First-principles data

potassium nickel vanadium oxide K$_3$NiVO$_4$ in #63 | PBE+U | formation energy per atom -1.6 eV atom⁻¹
Sn$_2$SiC in #8 | LAK | average DOS within approximately ±0.2 eV of the Fermi level 0.283 states/eV per atom
Li2TaNbO6 in R3 | r2SCAN (remark: doubtful: it includes the strain energy of another functional's geometry) | formation energy per atom -2.9 eV atom⁻¹
Ti2HgCd in Fm-3m, on the lattice of Mn2HgCd | AM05 | theoretical bandgap energy 0.0 eV
zircon-type yttrium orthoarsenate | MACE-MPA-0 (machine-learned potential) | mean atomic volume 14 Å³ per atom [experiment: volume 12.40 Å³/atom (diffraction)]
hafnium tungsten oxide HfWO$_4$ in #119 | PET-OMat-S (machine-learned potential) (remark: doubtful: it relaxed to a cell whose proportions differ from the given one's by over 8%) | mean atomic volume 14 Å³ per atom
tantalum niobium nitride TaNb$_2$N$_3$ in #139 | r2SCAN | formation energy per atom -1.1 eV atom⁻¹
tantalum tungsten molybdenum carbide TaW$_2$Mo$_2$C$_5$ in #156, P3m1 ordered phase, 17% dissimilar pairs | PBE (remark: doubtful: it includes the strain energy of another functional's geometry) | energy relative to the P3m1 ordering with 7% unlike pairs 0.072 meV per atom
CoNi3Si4 in Pm, +3% biaxial strain in the (100) plane | GFN1-xTB (tight binding) (remark: doubtful: it relaxed to a cell whose proportions differ from the given one's by over 8%) | strain energy E$_s$ 7.957 meV per atom | average of the two in-plane principal stresses (tension taken as positive) 3.187 GPa
alpha-gallium(III) phosphate, under uniaxial strain of -1.5% in the [11-20] direction | PBE | mean atomic volume 13 Å³ per atom [experiment: unstrained GaPO4 (P3121): volume 12.74 Å³/atom (293 K, diffraction)]
ordered CdS$_{0.5}$Te$_{0.5}$ in #115, biaxial ε$_∥$ = +1%, (110) plane | LDA | mean atomic volume 28 Å³ per atom
yttrium scandium indium nitride YScIn$_2$N$_4$ in #25, Pmm2 ordered phase, 46% dissimilar pairs | PBE | mean atomic volume 13 Å³ per atom
MnFe2 in P-3m1 | PET-OMat-S (machine-learned potential) | minimum optical phonon frequency ω$_{min}$ at the Γ point (imaginary modes negative) 104.6 1/cm
Heusler MnNi$_2$Sb in #225 | PBE+D2 | average DOS within approximately ±0.2 eV of the Fermi level 0.583 states/eV per atom | Fermi velocity averaged over the Fermi surface 4.318 10⁵ m/s | spin polarization around the Fermi energy -10.89 % | largest atomic spin magnetic moment 3.570 μ_B
ordered SnW$_{0.5}$Mo$_{0.5}$S$_4$ in #25, under uniaxial strain of +3% in the [100] direction | PBE+D3(BJ) | largest Mo–ligand distance in the first coordination shell 2.446 Å | mean lateral strain ε$_{lat}$ -0.486 %
diopside (calcium magnesium disilicate), under uniaxial strain of -0.75% in the [010] direction | PBE0@PBE | theoretical bandgap energy 7.6 eV